Simulation summary

Na5NpO6 (space group C2/m), under biaxial strain of +1.5% in the (100) plane by r²SCAN -> volume 13.1 Å³/atom; vs measured: unstrained Na5NpO6 (C2/m): volume = 13.07 Å³/atom (298 K, diffraction)
Ti3Co2PtSi3 (space group Cm), +3% uniaxial deformation along [001], cell otherwise fixed by r²SCAN -> density of states within about 0.2 eV of the Fermi level 0.675 states/eV per atom, energy relative to the unstrained cell 8.575 meV/atom, uniaxial stress, positive in tension 6.381 GPa
silver bismuth telluride (AgBiTe2) (space group R-3m), P-3m1 starting geometry by RPA@r²SCAN (remark: doubtful: it includes the strain energy of another functional's geometry) -> energy relative to the R3m structure -176.8 meV/atom
Fe5Ga2Ge (space group I4/mmm) by GGA-PBEsol -> energy of formation -0.15 eV/atom